compound	space group	system	expt.	theory	remark	result
Sr3MgHF7	Amm2, orthorhombic	-	-	DFT-PBEsol	-	mean atomic volume 14.5 Å³ per atom
Hf2ZrS6	-	2D form, both in-plane lattice constants changed by -2%	-	DFT-PBE	-	ionisation energy 6.16 eV
Ta2O5	Pmmn, orthorhombic	-0.5% [001] uniaxial strain	-	DFT-PBE	-	directionally averaged hole effective mass (harmonic mean) 2.215 m0; energy relative to the unstrained structure 0.413 meV/atom; uniaxial tensile stress (negative in compression) -1.741 GPa
LuAuH2F2	R3m, rhombohedral	-	-	PBE+D3(BJ)	-	ρ_calc 7.812 g/cm³; mean nearest-neighbour distance 2.014 Å; lattice constant a 3.449 Å; length of lattice vector c 25.50 Å; mean bond length between the Au site and its 3 nearest neighbours 1.992 Å
TiAs	P6_3/mmc, hexagonal	-1% [1-100] uniaxial strain	-	DFT-PBE	-	average lateral strain 0.290 %
Ba3SrO4	Pm-3m	-	-	DFT-PBE	-	calculated E_gap 2.19 eV
Mg3Al2N4	C2/c, monoclinic	-	-	PET-OMAD-S (machine-learned potential)	-	mean atomic volume 10.8 Å³ per atom
Be12Mn	I4/mmm, tetragonal	-	-	DFT-PBEsol	doubtful: it includes the strain energy of another functional's geometry	E_form -0.07 eV atom⁻¹
TaTiWMo	Pmmn, orthorhombic	-3% [100] uniaxial strain	-	DFT-r2SCAN	-	D(E) averaged from about 0.2 eV below to about 0.2 eV above EF 0.955 states/eV per atom; energy relative to the unstrained structure 10.24 meV/atom; uniaxial tensile stress (negative in compression) -6.878 GPa
BaCl2	Pnma, orthorhombic	-	-	DFT (LDA)	doubtful	directionally averaged hole effective mass (harmonic mean) 1.070 m0
ordered In0.25Ga0.75P	R3m, rhombohedral	-	-	DFT-PBE	-	E_form -0.35 eV atom⁻¹
ordered ZrS0.5Se1.5	-	2D form	-	DFT-PBEsol	-	directionally averaged hole effective mass (harmonic mean) 0.185 m0
Ca3ZrCAs2	P-6m2, hexagonal	-	-	DFT-PBE	-	ρ_calc 3.605 g/cm³; mean nearest-neighbour distance 2.639 Å; lattice constant a 4.195 Å; length of lattice vector c 11.28 Å; mean bond length between the Zr site and its 3 nearest neighbours 2.422 Å
α-Ge3N4	-	-	-	WC	-	calculated E_gap 2.51 eV
FeB-type MnB	Pnma	+2% uniaxial strain along [100]	unstrained MnB (Pnma): volume = 8.58 Å³/atom (diffraction)	PET-OMat-S (machine-learned potential)	-	mean atomic volume 8.5 Å³ per atom
ScAlBN3	P3m1	-	-	AM05	-	mean atomic volume 10.1 Å³ per atom
Ca2HfCrO6	Pm, monoclinic	-	-	PBE+U	-	mean atomic volume 12.9 Å³ per atom
Sc3GaO6	R3, rhombohedral	-	-	DFT-PBEsol	-	calculated min. direct gap 4.234 eV
Pt3Fe	Pm-3m, cubic	same cell size and shape as Ni3Fe	unstrained Pt3Fe (disordered, Fm-3m): saturation moment per atom = 1 μB (disordered by plastic deformation, 24.9 at.% Fe)	DFT-PBEsol	-	total magnetic moment per atom 0.73 μB/atom
zinc-blende Si0.5Ge0.5	-	-	-	PW91	-	G_Hill 54.78 GPa; E_VRH 131.9 GPa; total-energy difference E − E_I-4m2 12.47 meV/atom; Poisson's ratio (Hill) 0.204; Vickers hardness HV from an empirical formula 8.272 GPa
anti-CdCl2-type Cs2O	R-3m	-0.75% biaxial strain in the (0001) plane	-	revPBE+D3(BJ)	-	directionally averaged hole effective mass (harmonic mean) 2.422 m0; energy relative to the unstrained structure 0.384 meV/atom; average in-plane normal stress (+ tensile, − compressive) -0.249 GPa
PbSi3C2Ge2	P3m1	-	-	DFT-PBE	-	D(E) averaged from about 0.4 eV below to about 0.4 eV above EF 0.245 states/eV per atom
Mg3As2	Pn-3m, cubic	(001) plane strained biaxially by +1.6%	unstrained Mg3As2 (Pn-3m): volume = 22.70 Å³/atom (diffraction)	DFT (LDA)	-	mean atomic volume 23.2 Å³ per atom
PtWS4	P2/m, monoclinic	-	-	rev-vdW-DF2	-	mean bond length between the W site and its 6 nearest neighbours 2.422 Å
rhombohedral perovskite KNbO3	-	-	-	HSE06@PBE	-	calculated E_gap 4.31 eV
TiTaN	Cmmm, orthorhombic	-	-	TPSS	-	D(E) averaged from about 0.2 eV below to about 0.2 eV above EF 0.546 states/eV per atom
Ti3Co3Ge2Si	P-62m	+0.5% biaxial strain in the (0001) plane	-	DFT (LDA)	-	calculated E_gap 0.00 eV
w-BN	P63mc	+1.5% biaxial strain in the (0001) plane	-	DFT-PBE	-	min. optical phonon freq. at Γ (imag. as negative) 470.1 cm⁻¹
Ca2ScVO6	I4/m, tetragonal	(001) plane strained biaxially by -1%	-	DFT-PBE	-	mean atomic volume 11.6 Å³ per atom
B2NSb	P3m1	-	-	rev-vdW-DF2	-	D(E) averaged from about 0.2 eV below to about 0.2 eV above EF 0.239 states/eV per atom; average band velocity magnitude at EF 4.023 10⁵ m/s
Sr2TiRuO6	I4/m, tetragonal	-	-	DFT-r2SCAN	doubtful: it includes the strain energy of another functional's geometry	E_form -2.75 eV atom⁻¹
cubic perovskite CsCdF3	-	+3.6% axial strain along [001] at fixed cross-section	-	DFT-r2SCAN	-	energy relative to the unstrained structure 6.602 meV/atom; uniaxial tensile stress (negative in compression) 3.498 GPa